Na4LiI5 (sodium lithium iodide) in R-3m; DFT-r2SCAN; cell volume per atom: 32.2 A^3/atom
LaSiNbO6 in P-31c; DFT-r2SCAN; cell volume per atom: 12.6 A^3/atom
ScYC3N6 in Cm; DFT-r2SCAN; cell volume per atom: 11.9 A^3/atom
CsIn2P (cesium indium phosphide) in I41/amd; MACE-MPA-0 (machine-learned potential); cell volume per atom: 52.1 A^3/atom
LuZnGe (lutetium zinc germanide) in P63/mmc; DFT-r2SCAN (remark: doubtful: it relaxed to a cell whose proportions differ from the given one's by over 8%); cell volume per atom: 19.1 A^3/atom
P3Se4 in R-3m; r2SCAN+rVV10; cell volume per atom: 20.4 A^3/atom
ZrS in P4/nmm, +3% biaxial strain in the (110) plane; DFT-r2SCAN; cell volume per atom: 18.9 A^3/atom [measured: unstrained ZrS (P4/nmm): volume = 19.88 Å³/atom (diffraction)]
As4GeS8 in F-43m, at 3 GPa; DFT-r2SCAN; cell volume per atom: 21.3 A^3/atom
U-Ir-Ga compound UIrGa5 in P4/mmm; SevenNet-l3i5 (machine-learned potential); cell volume per atom: 18.2 A^3/atom [measured: volume = 17.96 Å³/atom (diffraction)]
V4W4Sn in Imm2, at 4 GPa; DFT-r2SCAN; cell volume per atom: 15.1 A^3/atom
Ag4In4Se5S3 in P1; DFT-HSE06; cell volume per atom: 26.9 A^3/atom
gupeiite (Fe3Si), uniaxial [001] strain of +1.2%; DFT-HSE06 (remark: doubtful); cell volume per atom: 11.6 A^3/atom [measured: unstrained Fe3Si (Fm-3m): volume = 11.34 Å³/atom (diffraction)]